DFT results

According to r²SCAN, Ta₂CoAl₃ [R-3m] has an elongation of the equilibrium shape of 1.16, a flatness of the equilibrium shape of 1, a share of the equilibrium shape on its main form of face of 24 %, a mean surface energy of the equilibrium shape of 2.383 J/m², a formation energy of a 5 nm particle of -0.162 eV per atom and a sphericity of the equilibrium shape of 0.97. At the GGA-PBEsol level, Sc₂Hf₃N₄ [P-3m1] shows a magnetic moment of 0.00 μB per atom. According to r2SCAN+rVV10, LaGaBi2 [P6/mmm] has a bulk modulus of 59 GPa. According to r²SCAN, Cs₂TiO(P₂O₇) [Pnma] has a volume of 18.2 Å³ per atom. As measured, Cs2TiO(P2O7) (Pnma) has a volume of 17.80 Å³/atom (293 K, diffraction). At the HSE level, Cs₂YbCl₄ [I4/mmm] shows a computed least direct gap of 2.83 eV. According to r²SCAN, PbCu₁₆B₁₄PoSe₃₂ [I-4] has a magnetic moment of 0.00 μB per atom. At the r²SCAN level, a (011) slab of TiSn₂ [Fddd] shows a work function of 3.99 eV. According to r²SCAN, Zr₇NbN₈ [Fm-3m] has a computed band gap of 0.00 eV. At the r2SCAN+rVV10 level, the (11-20) surface of Cu2Cd3P10 [R3m] shows an ionization energy of 5.30 eV. According to r²SCAN, a (11-20) slab of Ta₂V₃Si [P6₃/mmc] has a surface energy of 2.66 J/m². According to r²SCAN, the (113) surface of MoRh6Sn [P4/mmm] has a surface energy of 2.18 J/m². According to r²SCAN, Zr3Ni3N [Fd-3m] has a bulk modulus of 186 GPa. According to r²SCAN, a (011) slab of Ca₂Rh₃Ga₅ [Ibam] has a surface energy of 1.14 J/m². At the r²SCAN level, Ni₅SiS₂ [I4/mmm] shows a formation energy of -0.47 eV per atom. According to r²SCAN, Sc2S3 [Fddd] has a shear modulus of 42 GPa and a Young's modulus of 102 GPa. According to a search for surface states (r2SCAN), CuCdAlS3 [Cm] has a computed reach of empty surface states into the gap of 0.00 eV, a computed reach of filled surface states into the gap of 0.00 eV and a computed part of the gap that surface states fill of 0.00 eV. At the a search for surface states (r2SCAN) level, Cu₂GaBSe₄ [I-4] (remark: may differ on a face or cut of like energy) shows a computed reach of empty surface states into the gap of 0.24 eV, a computed reach of filled surface states into the gap of 0.00 eV and a computed part of the gap that surface states fill of 0.24 eV. At the r²SCAN level, a (001) slab of Ra₂AuScO₄ [P4/mmm] shows a surface energy of 1.24 J/m². At the RPBE level, a (001) slab of BaCe₂O₄ [Pnma] shows an adsorption energy of whole NH3 in RPBE of -0.51 eV. According to r2SCAN+rVV10, a (111) slab of C54 TiGe₂ has a surface energy of 1.50 J/m². At the r²SCAN level, PbSb2O6 [P-31m] shows a volume of 14.7 Å³ per atom. As measured, it has a volume of 14.54 Å³/atom (diffraction). At the the study of doping limits (r2SCAN+rVV10, against HSE06's band edges) level, Sb2AsS2 [C2/m] shows a n-type doping limit below the conduction-band bottom of 0.054 eV. At the HSE level, BaMg₂O₃ [Immm] shows a magnetic moment of 0.00 μB per atom. According to GGA-PBEsol, Ti₃SnN₂ [P6₃/mmc] has a bulk modulus of 182 GPa. According to r²SCAN, Hf₂BeAl₃ [R-3m] has a density of 7.72 g/cm³, an energy above competing phases of -1 meV/atom, a cohesive energy of 5.04 eV/atom and a states at Fermi level of 0.31 per eV per atom. At the r²SCAN level, Zr3Pd15Si2 [P4/mmm] shows a density of 9.94 g/cm³, an energy above competing phases of 67 meV/atom, a cohesive energy of 5.08 eV/atom and a states at Fermi level of 0.29 per eV per atom. At the r²SCAN level, ZrSiSe [P4/nmm] shows a surface energy of the lowest termination of the easiest face of 0.15 J/m² and a work function of the lowest termination of the easiest face of 4.85 eV. According to r²SCAN, Cd₂B₂O₅ [P-1] has a volume of 11.7 Å³ per atom. Experimentally, Cd2B2O5 (P-1) has a volume of 11.68 Å³/atom (293 K, diffraction). At the r2SCAN, against HSE06's band edges level, Na_{Rh} in Sc₃RhO₆ [R-3] shows a defect's deepest level, from the nearer band edge of 0.88 eV. At the r²SCAN level, Ta as a dilute alloying solute in ScHf₂N₂ [Immm] shows a heat of solution of Ta on Sc's site of 0.55 eV, a heat of solution of Ta on Sc's site at saturation of 0.55 eV and a change of volume by one atom of Ta on Sc's site of -3.9 Å³. At the r²SCAN level, Nd₅Ir₂Bi [I4/mcm] (remark: 4f moments left out) shows a largest atomic moment of 0.02 μB, a magnetisation of 0.02 T and a size of the spin polarisation at Fermi level of 8 %. At the r²SCAN level, a (021) slab of YScAl [Cmcm] shows a work function of 2.86 eV.